DFT results

Formula & Symmetry & Case & Functional & Remark & Computed band-gap energy [eV] & experiment \\
\hline
skippenite (Bi2Se2Te) & R-3m & - & rev-vdW-DF2 & - & 0.52 & Bi2Se2Te (alloy, R-3m): band gap 0.25 eV (ARPES at 10-80 K) \\
CuZnTe2 & Pmc2_1 & - & rSCAN & - & 0.00 & - \\
CuInAsCl & I2_12_12_1 & (100)-plane biaxial strain: -1% & DFT (LDA) & - & 0.00 & - \\
Ga2AlAs3 & P3m1 & +2.4% biaxial strain in the (0001) plane, other dimensions held & DFT-HSE06 & - & 1.09 & - \\
Pb5S4Te & I-4m2 & - & mBJ & - & 1.22 & - \\
Cu2InAlO4 & P-3m1 & at the lattice parameters of Cu2GaAlO4 & DFT-HSE06 & - & 2.16 & - \\
HfSnS4 & - & nanosheet & DFT-HSE06 & - & 1.15 & - \\
WO3 & P2_1/c & - & TPSS & doubtful & 1.40 & WO3 (monoclinic): band gap 2.6 eV (approximate value) \\